Simulation summary

rev-vdW-DF2 run on alpha-MoTe₂, atomically thin sheet, 1 ML finished: calculated electronic band gap = 1.13 eV; vs experiment: MoTe2 (P63/mmc): optical gap 1.1 eV (monolayer, direct)
PBEsol+D3 run on (112̄0)-oriented wurtzite CdTe surface, t_film = 9.2 Å finished: calculated electronic band gap = 1.88 eV; vs experiment: CdTe (P63mc): band gap 1.47 eV (film, UV-Vis absorption)
vdW-DF-cx run on FeCo3, (001) film, about 8 Å thick ({111} on the underlying cubic axes) finished: calculated electronic band gap = 0.00 eV
GLLB-SC run on chlorargyrite (AgCl), (001) surface, t_film = 16.6 Å finished: calculated electronic band gap = 2.58 eV; vs experiment: bulk AgCl (Fm-3m): band gap 3.25 eV (indirect)